DFT results

[MACE-MPA-0 (machine-learned potential)] ThPbI₂Br₄ in #9: Hill-averaged shear modulus GH = 5.58 GPa, VRH-averaged elastic modulus E = 14.25 GPa, highest zone-center phonon frequency of the computed cell = 198.0 cm⁻¹, energy of mixing ΔE_mix (reference states: ThPbI₆ and ThPbBr₆, both in space group P3̄1c) = -2.027 meV/atom, Poisson's ratio (Voigt–Reuss–Hill average) = 0.278, longitudinal acoustic velocity (polycrystalline average) = 1.922 km/s
[PET-OMat-S (machine-learned potential)] Fe2As2SbP in C2/m: Hill-averaged shear modulus GH = 78.47 GPa, VRH-averaged elastic modulus E = 194.7 GPa, highest zone-center phonon frequency of the computed cell = 357.0 cm⁻¹, energy of mixing ΔE_mix (reference states: FeAsP and FeAsSb, both in space group P2/m) = -16.26 meV/atom, Poisson's ratio (Voigt–Reuss–Hill average) = 0.240, longitudinal acoustic velocity (polycrystalline average) = 5.633 km/s
[PET-OMat-S (machine-learned potential)] Ti2Rh3Cu in P-3m1: Hill-averaged shear modulus GH = 47.51 GPa, VRH-averaged elastic modulus E = 131.3 GPa, elastic stiffness c11 = 282.4 GPa, elastic stiffness c12 = 155.5 GPa, elastic stiffness c13 = 123.2 GPa, elastic stiffness c33 = 295.9 GPa
[SevenNet-0 (machine-learned potential)] TaIr₃ in #166: Hill-averaged shear modulus GH = 52.42 GPa, VRH-averaged elastic modulus E = 149.1 GPa, elastic stiffness c11 = 407.9 GPa, elastic stiffness c12 = 279.9 GPa, elastic stiffness c13 = 285.6 GPa, elastic stiffness c33 = 362.7 GPa
[SevenNet-l3i5 (machine-learned potential)] Zr₆Zn₅In in #71: Hill-averaged shear modulus GH = 28.91 GPa, VRH-averaged elastic modulus E = 79.43 GPa, Poisson's ratio (Voigt–Reuss–Hill average) = 0.374, longitudinal acoustic velocity (polycrystalline average) = 4.494 km/s, vt (polycrystal) = 2.018 km/s, ΘD (elastic) = 252.7 K
[PET-OMat-S (machine-learned potential)] Nb₃MoN₄ in #187: Hill-averaged shear modulus GH = 165.9 GPa, VRH-averaged elastic modulus E = 424.4 GPa, elastic stiffness c11 = 523.8 GPa, elastic stiffness c12 = 229.9 GPa, elastic stiffness c13 = 198.4 GPa, elastic stiffness c33 = 579.2 GPa
[PET-OMAD-S (machine-learned potential)] Sc3BiTe2 in I4/mmm: Hill-averaged shear modulus GH = 36.58 GPa, VRH-averaged elastic modulus E = 93.65 GPa, elastic stiffness c11 = 115.1 GPa, elastic stiffness c12 = 76.38 GPa, elastic stiffness c13 = 19.69 GPa, elastic stiffness c33 = 176.6 GPa
[PBEsol] chalcopyrite AgGaSe₂: Hill-averaged shear modulus GH = 18.55 GPa, VRH-averaged elastic modulus E = 50.50 GPa, elastic stiffness c11 = 79.06 GPa, elastic stiffness c12 = 53.80 GPa, elastic stiffness c13 = 52.13 GPa, elastic stiffness c33 = 70.97 GPa; vs lab value: C11 80.1 GPa (inelastic neutron scattering), C12 51.6 GPa (inelastic neutron scattering), C13 52.6 GPa (inelastic neutron scattering), C33 70.7 GPa (inelastic neutron scattering)
[MACE-MPA-0 (machine-learned potential)] Zr3Fe2Au in P4/mmm: Hill-averaged shear modulus GH = 36.01 GPa, VRH-averaged elastic modulus E = 99.11 GPa, elastic stiffness c11 = 196.6 GPa, elastic stiffness c12 = 70.33 GPa, elastic stiffness c13 = 114.3 GPa, elastic stiffness c33 = 236.2 GPa
[PET-MAD-S 1.6+D3(BJ) (machine-learned potential)] SrLaAgSTe₂ in #63: Hill-averaged shear modulus GH = 26.89 GPa, VRH-averaged elastic modulus E = 67.58 GPa, Poisson's ratio (Voigt–Reuss–Hill average) = 0.257, longitudinal acoustic velocity (polycrystalline average) = 3.721 km/s, vt (polycrystal) = 2.129 km/s, ΘD (elastic) = 229.2 K
[Stillinger-Weber (force field)] Cd₄Zn₂SeS₃Te₂ in #8: Hill-averaged shear modulus GH = 30.64 GPa, VRH-averaged elastic modulus E = 79.39 GPa, highest zone-center phonon frequency of the computed cell = 403.0 cm⁻¹, energy of mixing ΔE_mix (reference states: Cd₂ZnS₂Te and Cd₂ZnSe₂Te, both in space group P3m1) = 3.098 meV/atom, Poisson's ratio (Voigt–Reuss–Hill average) = 0.295, longitudinal acoustic velocity (polycrystalline average) = 4.442 km/s
[PET-OMat-S (machine-learned potential)] Au₃TaSeS₃ in #160: Hill-averaged shear modulus GH = 14.41 GPa, VRH-averaged elastic modulus E = 37.43 GPa, highest zone-center phonon frequency of the computed cell = 370.2 cm⁻¹, energy of mixing ΔE_mix (reference states: Au₃TaSe₄ and Au₃TaS₄, both in space group P4̄3m) = 0.076 meV/atom, Poisson's ratio (Voigt–Reuss–Hill average) = 0.299, longitudinal acoustic velocity (polycrystalline average) = 2.675 km/s
[SevenNet-l3i5 (machine-learned potential)] BaAu2SnS4 in I222: Hill-averaged shear modulus GH = 6.96 GPa, VRH-averaged elastic modulus E = 19.01 GPa, Poisson's ratio (Voigt–Reuss–Hill average) = 0.365, longitudinal acoustic velocity (polycrystalline average) = 2.383 km/s, vt (polycrystal) = 1.099 km/s, ΘD (elastic) = 121.4 K
[SevenNet-l3i5 (machine-learned potential)] SnGe₃SSe₃ in #6 (remark: doubtful: the cell is unstable against strain in DFT): Hill-averaged shear modulus GH = 13.64 GPa, VRH-averaged elastic modulus E = 35.88 GPa, Poisson's ratio (Voigt–Reuss–Hill average) = 0.315, longitudinal acoustic velocity (polycrystalline average) = 3.170 km/s, vt (polycrystal) = 1.646 km/s, ΘD (elastic) = 187.7 K
[PET-OMat-S (machine-learned potential)] HfTiV2O8 in Pm: Hill-averaged shear modulus GH = 24.73 GPa, VRH-averaged elastic modulus E = 67.39 GPa, highest zone-center phonon frequency of the computed cell = 955.0 cm⁻¹, energy of mixing ΔE_mix (reference states: TiVO₄ and HfVO₄, both in space group Pmc21) = -0.029 meV/atom, Poisson's ratio (Voigt–Reuss–Hill average) = 0.362, longitudinal acoustic velocity (polycrystalline average) = 5.669 km/s
[SevenNet-0 (machine-learned potential)] CoRh2Se3S in R-3m: Hill-averaged shear modulus GH = 21.19 GPa, VRH-averaged elastic modulus E = 58.99 GPa, highest zone-center phonon frequency of the computed cell = 317.7 cm⁻¹, energy of mixing ΔE_mix (reference states: CoRh₂S₄ and CoRh₂Se₄, both in space group Fd3̄m) = 5.806 meV/atom, Poisson's ratio (Voigt–Reuss–Hill average) = 0.392, longitudinal acoustic velocity (polycrystalline average) = 4.173 km/s
[PBEsol] BaGeAs2 in I-42d: Hill-averaged shear modulus GH = 18.08 GPa, VRH-averaged elastic modulus E = 47.63 GPa, elastic stiffness c11 = 92.42 GPa, elastic stiffness c12 = 47.91 GPa, elastic stiffness c13 = 26.11 GPa, elastic stiffness c33 = 44.36 GPa
[EAM (force field)] Ni₈Cu₃ in #12: Hill-averaged shear modulus GH = 80.76 GPa, VRH-averaged elastic modulus E = 208.3 GPa, Poisson's ratio (Voigt–Reuss–Hill average) = 0.290, longitudinal acoustic velocity (polycrystalline average) = 5.523 km/s, vt (polycrystal) = 3.004 km/s, ΘD (elastic) = 446.8 K
[rVV10] Hf₂ZrTiSe₈ in #12: Hill-averaged shear modulus GH = 21.93 GPa, VRH-averaged elastic modulus E = 54.49 GPa, Poisson's ratio (Voigt–Reuss–Hill average) = 0.242
[MACE-MPA-0 (machine-learned potential)] YCuP in #109: Hill-averaged shear modulus GH = 63.69 GPa, VRH-averaged elastic modulus E = 159.4 GPa, elastic stiffness c11 = 175.9 GPa, elastic stiffness c12 = 59.13 GPa, elastic stiffness c13 = 69.47 GPa, elastic stiffness c33 = 221.8 GPa
[MACE-MPA-0+D3(BJ) (machine-learned potential)] CdMg3Zn2O6 in Cm: Hill-averaged shear modulus GH = 35.05 GPa, VRH-averaged elastic modulus E = 95.83 GPa, highest zone-center phonon frequency of the computed cell = 582.7 cm⁻¹, energy of mixing ΔE_mix (reference states: CdZn₅O₆ and CdMg₅O₆, both in space group Cm) = -5.288 meV/atom, Poisson's ratio (Voigt–Reuss–Hill average) = 0.367, longitudinal acoustic velocity (polycrystalline average) = 6.082 km/s
[PET-MAD-S 1.6+D3(BJ) (machine-learned potential)] Sn₂PtS₅Se in #8: Hill-averaged shear modulus GH = 25.98 GPa, VRH-averaged elastic modulus E = 64.84 GPa, Poisson's ratio (Voigt–Reuss–Hill average) = 0.248
[PBEsol] AgIn3Sb2Te2 in P-4m2: Hill-averaged shear modulus GH = 16.87 GPa, VRH-averaged elastic modulus E = 44.79 GPa, elastic stiffness c11 = 70.21 GPa, elastic stiffness c12 = 24.26 GPa, elastic stiffness c13 = 36.10 GPa
[MACE-MPA-0 (machine-learned potential)] HgHfTiAg in Cmm2: Hill-averaged shear modulus GH = 34.26 GPa, VRH-averaged elastic modulus E = 91.18 GPa, elastic stiffness c11 = 145.0 GPa, elastic stiffness c12 = 53.06 GPa, elastic stiffness c13 = 79.58 GPa, elastic stiffness c33 = 98.18 GPa